Simulation summary

| Compound | Space group | System | Method | Remark | Result | observed |
|---|---|---|---|---|---|---|
| Pt₂Ga₃(0001) | P3̄m1 | t_film = 5.2 Å | DFT (PBE) | - | work function 4.47 eV | - |
| YSc2N3 | Pmmm | - | PET-OMat-S (machine-learned potential) | - | bulk modulus 175 GPa | - |
| Y₂Al₃In₃N₈ | R3̄m | - | PET-OMAD-S+D3(BJ) (machine-learned potential) | - | formation energy -0.88 eV per atom | - |
| ScInN₂ | R3̄m | neutral missing indium atom, 28-atom supercell, referenced to the pure elements | PET-OMat-S (machine-learned potential) | - | formation energy 4.09 eV | - |
| chromium(II) fluoride (CrF₂) | P2₁/c | (001) face, t_film = 11.8 Å | DFT (PBE) | - | work function 4.54 eV | - |
| Al₄Se₃S | P3m1 | neutral selenium on the sulfur site, 32-atom supercell, referenced to the pure elements | MACE-MPA-0+D3(BJ) (machine-learned potential) | - | formation energy 0.32 eV | - |
| TiSnS₂Se₂ | Cm | ultrathin sheet, 1-layer | PBE+D3(BJ) | - | cleavage energy 0.38 J/m² | - |
| Rb2KAsClF5 | I4mm | - | SCAN | - | calculated band gap 4.83 eV | - |
| c-boron arsenide(110) | - | t_film = 10.1 Å | PBE0@PBE | - | electron affinity 4.06 eV | - |
| MgCdZr₂Ni₄In₂ | Amm2 | - | PET-OMat-S (machine-learned potential) | - | volume 17.2 Å³ per atom | - |
| MoPt2-type VNi₂ | - | - | MEAM (force field) | doubtful: it relaxed to a cell whose proportions differ from the given one's by over 8% | volume 12.1 Å³ per atom | volume 11.57 Å³/atom (diffraction) |
| barium tetrafluorostannate (BaSnF₄) | P4/nmm | ultrathin sheet, 1-layer | PBE+D3(BJ) | - | ionization potential 5.56 eV | - |
| SnSi₂CGe₂(010) | Imm2 | t_film = 7.7 Å | DFT (PBEsol) | - | density of states within about 0.2 eV of the Fermi level 0.406 states/eV per atom | - |
| AlB2-type VB2 | P6/mmm | Ti substituting for V, 1 in 8 | r²SCAN+rVV10 | - | substitution energy -0.96 eV | - |
| tantalum pentoxide (Ta₂O₅) | C2/m | (001) face, t_film = 6.9 Å | DFT (PBEsol) | - | electron affinity 3.76 eV | Ta2O5 (phase not stated): electron affinity 3.3 eV |
| SnSSe | P3m1 | neutral S vacancy (site 1 of 3), 36-atom cell, from the pure elements | SevenNet-0 (machine-learned potential) | doubtful: it includes the strain energy of another functional's geometry | formation energy 1.10 eV | - |
| orthorhombic arsenic | - | ultrathin sheet, N = 3 layers | DFT-LDA | - | density of states within about 0.2 eV of the Fermi level 0.102 states/eV per atom | - |
| GaB₃N₃As | Cm | ultrathin sheet, N = 2 layers | PBE+D3(BJ) | doubtful | work function 2.93 eV | - |
| Ga₄AlSb₅(100) | Imm2 | t_film = 6.5 Å | DFT (PBEsol) | doubtful | work function 4.65 eV | - |
| Pt₃S₂Se₄ | - | ultrathin sheet | DFT (PBEsol) | - | ionization potential 5.87 eV | - |
| gamma-molybdenum monocarbide | P6̄m2 | iron atom occupying a molybdenum lattice site, Fe doping level: 25% | DFT (PBE) | - | density of states within about 0.4 eV of the Fermi level 0.295 states/eV per atom | - |
| In₃Ga₂P₃As₂ | Cm | - | DFT (PBE) | doubtful: the gap is so narrow that the bands may be inverted | mean electron effective mass 0.02 electron masses | - |
| Cd₄SSeTe₂ | Pmm2 | - | MACE-MPA-0 (machine-learned potential) | - | formation energy -0.54 eV per atom | - |
| InGaNAs | R3m | neutral gallium on the indium site, calculated in a cell of 28 atoms | DFT (PBE) | - | density of states within about 0.4 eV of the Fermi level 0.101 states/eV per atom | - |